Simulation summary

YNi2Si2 (space group I4/mmm), -1% biaxial strain in the (110) plane by r2SCAN meta-GGA => volume 15 Å³ per atom [experiment: unstrained YNi2Si2 (I4/mmm): volume = 14.97 Å³/atom (diffraction)]
tetragonal Nb2Se (space group P4/nmm) by SCAN+rVV10 => volume 19 Å³ per atom [experiment: Nb2Se (C2/m): volume = 18.51 Å³/atom (diffraction)]
trigonal ZrP2O6F2 (space group P-3m1), +1% (0001) biaxial strain by r²SCAN+D3(BJ) (remark: doubtful) => volume 14 Å³ per atom
alpha-NbPd3, -1.5% (110) biaxial strain by r2SCAN meta-GGA => volume 15 Å³ per atom [experiment: unstrained NbPd3 (I4/mmm): volume = 14.90 Å³/atom (diffraction)]
AcKSe2 (space group R-3m), -1% biaxial strain in the (0001) plane by r2SCAN meta-GGA => volume 34 Å³ per atom
Ga3AsSb2 (space group I-4m2) by r2SCAN meta-GGA => volume 27 Å³ per atom
rhombohedral In4GaP3Sb2 (space group R3m), -0.8% (11-20) biaxial strain by HSE06 hybrid DFT => volume 28 Å³ per atom
cubic N2H8AtCl (space group F-43m), external pressure of 3 GPa by r²SCAN+D3(BJ) => volume 11 Å³ per atom
SnGe3Se8 (space group C2) by WC => volume 29 Å³ per atom
rhombohedral GaAsTe2 (space group R-3m) by MS0 => volume 25 Å³ per atom
rhombohedral B3AlPSb3 (space group R3m) by r²SCAN+D3(BJ)-ATM => volume 19 Å³ per atom
rhombohedral InGa5BAs7 (space group R3m), uniaxial [0001] strain of +3% by GFN1-xTB (tight binding) => volume 23 Å³ per atom
VAsO5 (space group P4/nmm) by PBEsol+U+D3(BJ)-ATM => volume 12 Å³ per atom [experiment: VAsO5 (P21/c): volume = 11.92 Å³/atom (298 K, diffraction)]
rhombohedral Sr3VBiO8 (space group R3m) by HISS => volume 15 Å³ per atom
MgAl3 (space group Pm-3m) by mBEEF => volume 17 Å³ per atom
monoclinic RbK3Zn2As2H2 (space group Pm) by DFT (PBEsol) => volume 26 Å³ per atom
tetragonal Rb2CaF4 (space group I4/mmm) by HSE06 hybrid DFT => volume 20 Å³ per atom
hexagonal Ca3BSbO3 (space group P6_3/mmc) by r2SCAN meta-GGA => volume 18 Å³ per atom
trigonal RhCu4Al3 (space group P3m1) by MACE-MPA-0 (machine-learned potential) => volume 14 Å³ per atom
InGaS2Se (space group Cm), +1.5% biaxial strain in the (001) plane by MACE-MPA-0 (machine-learned potential) => volume 27 Å³ per atom
monoclinic YAl2GaN4 (space group Pm) by r²SCAN+SOC => volume 12 Å³ per atom
Cs2Fe4Se3S (space group Amm2) by HSE06 hybrid DFT => volume 20 Å³ per atom
TaNbW2Mo8 (space group P-1), +2.4% biaxial strain in the (100) plane by DFT (PBEsol) => volume 16 Å³ per atom
triclinic Ca4Cd (space group P-1) by DFT (PBEsol) => volume 35 Å³ per atom
rhombohedral LaPd2Ga (space group R-3m) by SCAN+rVV10 => volume 20 Å³ per atom
trigonal Be3Zn3S5Se (space group P3m1), +2% (0001) biaxial strain by PET-MAD-S 1.6 (machine-learned potential) => volume 18 Å³ per atom
Be3N2 (space group P63/mmc) by r2SCAN meta-GGA => volume 7 Å³ per atom [experiment: Be3N2 (Ia-3): volume = 6.75 Å³/atom (diffraction)]
Mo2CuRh (space group Pmm2) by DFT (PBEsol) => volume 14 Å³ per atom
orthorhombic HfTaPdSb3 (space group I2_12_12_1) by r2SCAN meta-GGA => volume 21 Å³ per atom
orthorhombic barium zinc oxide (space group Cmcm), +1% (010) biaxial strain by rigid-ion Morse (force field) => volume 16 Å³ per atom [experiment: unstrained BaZnO2 (P3121): volume = 16.84 Å³/atom (diffraction)]
monoclinic MnHgCl2 (space group C2/m), +0.8% (010) biaxial strain by HSE06 hybrid DFT (remark: doubtful: it relaxed to a cell whose proportions differ from the given one's by over 8%) => volume 32 Å³ per atom
tetragonal zirconium monotelluride (space group P4/nmm), +1.2% (001) biaxial strain by DFT-LDA => volume 24 Å³ per atom [experiment: unstrained ZrTe (P-6m2): volume = 23.68 Å³/atom (diffraction)]